Calculated properties

Experimentally, undoped MgGeO3 (Pbca) has an optical gap of 5.68 eV (polycrystal, 295 K, diffuse reflectance). We ran DSH on Pb substituting for Mg (site 1 of 2) in clinopyroxene MgGeO3 (space group C2/c) (25% Pb) and found that its calculated widest gap in the density of states around E_F is 5.234 eV and its calculated highest occupied to lowest unoccupied eigenvalue gap is 5.234 eV.
When the point defect V_Sn[0] (site 1 of 3) in Sn3GeSSe7 (space group P3m1, no. 156) (48-atom supercell) is calculated with DD-RSH-CAM, the calculated widest gap in the density of states around E_F is 0.461 eV and the calculated highest occupied to lowest unoccupied eigenvalue gap is 0.461 eV.
When the point defect Te_Br (4-fold site) in cesium tribromide (space group Pnma, no. 62) (on 1 of 24 sublattice sites) is calculated with PBE0, the calculated widest gap in the density of states around E_F is 2.014 eV, the calculated highest occupied to lowest unoccupied eigenvalue gap is 1.993 eV, the total magnetization of the cell is 1 Bohr magnetons and the largest atomic spin magnetic moment is 0.508 Bohr magnetons.
We ran HSE on the point defect Sb_Ge in TiMnCoGe (space group F-43m, no. 216) (on 1 of 8 sublattice sites) and found that its calculated widest gap in the density of states around E_F is 1.065 eV and its calculated highest occupied to lowest unoccupied eigenvalue gap is 0.000 eV.